When La2RhAs2 (P63/mmc, #194) is calculated with r²SCAN, the cell length a is 4.290 Å and the c-axis lattice parameter is 15.73 Å.
When AuAgSn2 (P21/m, #11) is calculated with GGA-PBEsol, the cell length a is 5.666 Å, the lattice constant b is 4.303 Å, the c-axis lattice parameter is 7.507 Å, the ρ is 10.50 g/cm3, the mean nearest-neighbor separation is 2.848 Å and the angle between the a and c axes of the conventional cell is 110.5 deg.
When a Cu atom occupying a Zn lattice site (site 4 of 6) in Zn6S3Se2Te (P3m1, #156) (1 in every 18 substituted) is calculated with r²SCAN, the cell length a is 3.938 Å, the c-axis lattice parameter is 19.54 Å, the avg. dopant–NN distance (4 neighbors) is 2.370 Å and the volume change per atom is -0.720 %.
We ran r2SCAN+D3(BJ) on WCl4 (C2/m) and found that its cell length a is 11.76 Å, its lattice constant b is 6.440 Å, its c-axis lattice parameter is 8.099 Å, its ρ is 4.687 g/cm3, its mean nearest-neighbor separation is 2.348 Å and its angle between the a and c axes of the conventional cell is 131.2 deg. In the lab, it shows a = 11.782, b = 6.475, c = 8.062 Å (single crystal, single-crystal X-ray diffraction, on the paper's own axes) and a density of 4.624 g/cm³.
When Ca4Pd3Zn (Pmm2) is calculated with r²SCAN, the cell length a is 4.092 Å, the lattice constant b is 4.316 Å, the c-axis lattice parameter is 10.91 Å, the ρ is 4.695 g/cm3, the mean nearest-neighbor separation is 2.828 Å and the mean separation ⟨d⟩ between palladium and its 2 closest neighbors is 2.677 Å.
When K substituting for Rb in RbCdCO3F (P-6c2) (1 in 6) is calculated with r²SCAN, the cell length a is 5.205 Å, the c-axis lattice parameter is 9.085 Å, the avg. dopant–NN distance (9 neighbors) is 2.894 Å and the volume change per atom is -0.951 %.
We ran r²SCAN on In4PAs2Sb (P-42m, #111) and found that its cell length a is 6.174 Å and its c-axis lattice parameter is 6.166 Å.
We ran r²SCAN on a Ti atom occupying a Mo lattice site in MoNi2Al (P4/mmm, #123) (1 in every 8 substituted) and found that its cell length a is 2.699 Å, its c-axis lattice parameter is 6.751 Å, its avg. dopant–NN distance (12 neighbors) is 2.685 Å and its volume change per atom is 0.120 %.